formula, space group, case, method, result, experiment
lead thorium iodide (PbThI6), No. 163, H_i defect, "the study of a defect (r²SCAN+rVV10, against HSE06's band edges)", "formation energy of the defect with the Fermi level at mid-gap, under growth conditions that favour it 1.70 eV", -
Ba3Ir, P63/mcm, -, r²SCAN+D3, ρ 5.11 g cm⁻³; formation energy ΔEcp relative to the most competing phases 47 meV/atom; density of states at the Fermi level 0.69 per eV per atom, -
ScNiAl intermetallic, No. 63, -, r2SCAN, volume 15.3 Å³/atom, -
defect chalcopyrite HgIn2Se4, -, -, HSE06, "calculated smallest direct band-gap energy Eg,dir 1.45 eV; calculated energy gap including spin-orbit interaction 1.31 eV", "band gap 1.45 eV, band gap 1.58 eV (experimental column of Table 2)"
Y3CuSiS7, No. 173, P_S defect, "the study of a defect (r²SCAN, against HSE06's band edges)", "formation energy of the defect with the Fermi level at mid-gap, under growth conditions that favour it 1.34 eV; acceptor-related emission peak energy 1.39 eV; classical capture barrier height in the configuration coordinate diagram 0.90 eV", -
lithium hafnium sulfide (LiHf2S4), No. 227, (111) face, r²SCAN+rVV10, work function Φ 3.27 eV, -
titanium ruthenium antimonide (Ti2Ru3Sb2), No. 160, -, r2SCAN, volume 16.8 Å³/atom, -
cobalt silicide (CoSi4), No. 164, -, r2SCAN, ρ 3.80 g cm⁻³; formation energy ΔEcp relative to the most competing phases 99 meV/atom; cohesive energy 4.82 eV per atom; density of states at the Fermi level 0.30 per eV per atom, -
Sr3V2O8, R-3m, -, r2SCAN, average surface energy of the equilibrium crystal shape 0.76 J/m2; dominant facet family's share of the equilibrium crystal shape (ECS) area 25 %; flatness of the Wulff polyhedron 1; particle elongation (Gibbs–Wulff construction) 1.06; sphericity Ψ of the equilibrium particle shape 0.96; formation energy at a particle size of 5 nm -3.042 eV per atom, -
barium iron oxide (Ba3Fe2O7), No. 68, -, r²SCAN+U, site magnetic moment (max.) 3.36 μ_B; spontaneous magnetization 0.55 T; energy of the lowest non-ferromagnetic order relative to the ferromagnetic state 1 meV per magnetic atom, -
CsThCuPo3, No. 62, -, r²SCAN+rVV10, shear elastic modulus 11 GPa; Young's modulus E 28 GPa, -
WSi2P4, P63/mmc, -, r²SCAN+rVV10, ρ 4.63 g cm⁻³; formation energy ΔEcp relative to the most competing phases -18 meV/atom; cohesive energy 4.90 eV per atom, -
scandium aluminum titanium oxide (ScAlTiO5), No. 62, As_Ti defect, the study of a defect in HSE06 (with r²SCAN's lattice and size correction), "arsenic donor binding energy below the conduction band edge with the HSE06 hybrid functional 1.68 eV; acceptor transition level of the defect above the valence band maximum (HSE06) 3.18 eV; HSE06 trap depth of the deepest defect level, relative to the nearest band edge 1.68 eV", -
GaV3O9, C2/c, (100) surface, r2SCAN, ΔE_ads(NH3) at a metal/metalloid cation site -1.84 eV, -
Ti11Mo10Al59 intermetallic, No. 12, -, r2SCAN, formation energy from the elements -0.39 eV per atom, -
titanite-type CaSi2O5, No. 15, -, HSE06, calculated band-gap energy 7.04 eV, -
molybdenum gallium nitride (Mo2GaN), No. 63, -, r2SCAN, net spin moment 0.00 μB per atom, -
zinc tungsten nitride (ZnWN2), No. 194, -, r²SCANh, volume 9.8 Å³/atom, -
Na6(BO4)(BO3), No. 4, (102) face, r2SCAN, surface formation energy 0.55 J/m2, -
TiGeSi, Fdd2, (001) surface, r2SCAN, surface formation energy 1.60 J/m2, -
Pr3VO7, P63, -, r2SCAN, shear elastic modulus 51 GPa; Young's modulus E 133 GPa, -
hafnium iron cobalt boride (Hf2FeCo5B2), No. 127, -, r2SCAN, volume 11.3 Å³/atom, -
sodium titanium nitride (Na3Ti8N12), No. 164, -, r2SCAN, net spin moment 0.00 μB per atom, -
tin oxide (Sn7O8), No. 14, -, HSE06, calculated band-gap energy 1.37 eV, -
LiTi2N3, C2/m, -, HSE06, volume 9.2 Å³/atom, -
Na23In(CN2)12, Cm, -, r2SCAN, electronic part of the relative permittivity at the r²SCAN level 2.82, -
Sr5LaV2O7N3, No. 2, -, r2SCAN, compression modulus 70 GPa, -
palladium selenide (Pd11Se10), No. 123, -, PBEsol, compression modulus 100 GPa, -
Bi2TeS2, No. 150, -, rev-vdW-DF2, volume 30.2 Å³/atom, -
RbHfAsSe, No. 160, -, r2SCAN, compression modulus 48 GPa, -
Zn2SiS4, I-4, P on S's site, "the study of a defect (r²SCAN, against HSE06's band edges)", "formation energy of the defect with the Fermi level at mid-gap, under growth conditions that favour it 1.03 eV", -
LaGa4Ge2, C2, (201) surface, r2SCAN, work function Φ 3.96 eV, -